Simulation summary

Task: estimate the DFT (PBEsol) result for Y2FeCo3 [P63/mmc].
Answer: lattice constant a 5.092 Å, lattice constant c 7.946 Å, density 7.639 g/cm³, mean distance to the nearest neighbour 2.607 Å and shortest distance between two atoms 2.468 Å

Q: What does DFT (r2SCAN) give for Pd replacing Ni in CoPt9Ni2 [P4/mmm] (1 in 8)?
A: The lattice constant a is 3.865 Å, the lattice constant c is 11.60 Å, the mean distance from the doped site to its 12 nearest neighbours is 2.771 Å and the change in volume per atom is 0.556 %.

Task: estimate the DFT (r2SCAN) result for Al4Hf2ZrC6 [R3m].
Answer: lattice constant a 3.322 Å and lattice constant c 48.95 Å

Task: estimate the DFT (PBEsol) result for Nb replacing Hf (site 2 of 4) in Hf4N3 [R3m] (1 in 16).
Answer: lattice constant a 3.159 Å, lattice constant c 31.30 Å, mean distance from the doped site to its 3 nearest neighbours 2.197 Å and change in volume per atom -0.752 %

Task: estimate the DFT (PBEsol) result for S replacing Bi in InBi [P4/nmm] (1 in 16).
Answer: lattice constant a 4.898 Å, lattice constant c 4.843 Å, mean distance from the doped site to its 4 nearest neighbours 2.719 Å and change in volume per atom -0.755 %

Task: estimate the hybrid DFT (HSE06) result for O replacing F (10-fold site) in K2ThF6 [P-62m] (8.33% O).
Answer: lattice constant a 6.683 Å, lattice constant c 3.833 Å, mean distance from the doped site to its 10 nearest neighbours 2.658 Å and change in volume per atom 1.278 %

Q: What does DFT (r2SCAN) give for Au replacing Cu in Pt2CuAl [P4/mmm] (1 in 8)?
A: The lattice constant a is 3.973 Å, the lattice constant c is 3.539 Å, the mean distance from the doped site to its 12 nearest neighbours is 2.765 Å and the change in volume per atom is 1.554 %.

Task: estimate the DFT (r2SCAN) result for Ra2CaWO6 [Fm-3m].
Answer: lattice constant a 8.520 Å, density 8.291 g/cm³, mean distance to the nearest neighbour 2.192 Å and shortest distance between two atoms 1.938 Å

Task: estimate the DFT (r2SCAN) result for Ca substituting for Mg (next to 12 Mg) in Mg3Sc2Ru [P4/mmm] (1 in 27).
Answer: lattice constant a 3.225 Å, lattice constant c 12.32 Å, mean distance from the doped site to its 12 nearest neighbours 3.264 Å and change in volume per atom 2.153 %

Task: estimate the DFT (PBEsol) result for La replacing Sr (next to 6 As and 6 Cu) in Sr3Cu2Fe2As4 [P-3m1] (1 in 9).
Answer: lattice constant a 4.085 Å, lattice constant c 15.61 Å, mean distance from the doped site to its 12 nearest neighbours 3.175 Å and change in volume per atom -0.516 %

Task: estimate the DFT (r2SCAN) result for Na substituting for Ca in CaAgRhH6 [F-43m] (1 in 8).
Answer: lattice constant a 6.996 Å, mean distance from the doped site to its 12 nearest neighbours 2.479 Å and change in volume per atom -0.650 %

Q: What does DFT (r2SCAN) give for TaMnCoGa [F-43m]?
A: The lattice constant a is 5.898 Å.

Task: estimate the DFT (PBEsol) result for Pb substituting for Ge (next to 1 S) in SnGe3S2Te2 [Pm] (1 in 12).
Answer: lattice constant a 6.068 Å, lattice constant b 4.059 Å, lattice constant c 8.240 Å, mean distance from the doped site to its nearest neighbour 2.821 Å and change in volume per atom 1.296 %

Task: estimate the hybrid DFT (HSE06) result for CdZn5S5Se [Cm].
Answer: lattice constant a 6.783 Å, lattice constant b 3.916 Å and lattice constant c 19.44 Å

Task: estimate the DFT (r2SCAN) result for Ta2MoAl8Ni [P3m1].
Answer: lattice constant a 5.107 Å, lattice constant c 7.900 Å, density 6.815 g/cm³, mean distance to the nearest neighbour 2.564 Å and mean distance from Ta to its 16 nearest neighbours 2.940 Å

Task: estimate the DFT (r2SCAN) result for Bi replacing Ir in IrGe4 [P3121] (1 in 6).
Answer: lattice constant a 6.320 Å, lattice constant c 7.975 Å, mean distance from the doped site to its 8 nearest neighbours 2.988 Å and change in volume per atom 4.893 %

Q: What does DFT (r2SCAN) give for WAl12 [Im-3]?
A: The lattice constant a is 7.539 Å.
As measured, WAl12 (Im-3) has a = 7.58 Å (powder diffraction).

Q: What does DFT (r2SCAN) give for Zn replacing Cu (site 1 of 3) in Cu3Mo2O9 [P-1] (1 in 6)?
A: The lattice constant a is 7.280 Å, the lattice constant b is 7.903 Å, the lattice constant c is 8.155 Å, the mean distance from the doped site to its 4 nearest neighbours is 2.008 Å and the change in volume per atom is 1.776 %.

Q: What does DFT (r2SCAN) give for In8PAs3Sb4 [Pm]?
A: The lattice constant a is 6.288 Å, the lattice constant b is 4.459 Å and the lattice constant c is 17.89 Å.

Q: What does DFT (r2SCAN) give for Ti8Zn [I4/mmm]?
A: The lattice constant a is 8.725 Å, the lattice constant c is 3.987 Å, the density is 4.905 g/cm³, the mean distance to the nearest neighbour is 2.857 Å and the shortest distance between two atoms is 2.853 Å.

Task: estimate the r2SCAN+D3(BJ) result for Cd replacing Ga (next to 1 In and 3 Se) in InGaSSe [R3m] (1 in 8).
Answer: lattice constant a 3.839 Å, lattice constant c 47.85 Å, mean distance from the doped site to its 4 nearest neighbours 2.633 Å and change in volume per atom 0.473 %

Task: estimate the DFT (r2SCAN) result for Ca3PdIn3Ge2 [P31m].
Answer: lattice constant a 7.350 Å and lattice constant c 4.420 Å

Q: What does DFT (r2SCAN) give for In2Ga3Al3As8 [R3m]?
A: The lattice constant a is 4.086 Å and the lattice constant c is 80.27 Å.

Task: estimate the DFT (r2SCAN) result for TaC [P63/mmc].
Answer: lattice constant a 3.141 Å and lattice constant c 5.501 Å